DFT results

BaSrZrTiO₆ (F-43m, no. 216) was studied in PBEsol+U, where its mean electron mass equals 0.57 electron masses. Measurements on CrFeAs (P-62m) find an ordered moment of 1.11 μB (single crystal, for Cr, 2.5 K, single-crystal neutron diffraction). Within AM05, CrFeAs (P4/nmm, no. 129) (remark: doubtful) is found to have a density of states within about 0.2 eV of the Fermi level of 0.823 states/eV per atom, a spin polarisation near the Fermi level of 54.52 % and a largest spin moment on one atom of 1.747 μB. In the lab, Y2C (R-3m) shows a work function of 2.9 eV (polycrystal, photoelectron spectroscopy). Within LDA, Y₂C electride(11-20) (7.1 Å thick) is found to have a work function of 2.95 eV. Hf substituting for Ta in TaMo (Pm-3m) (1 in 16) was studied in PBEsol, where its substitution energy equals 0.46 eV.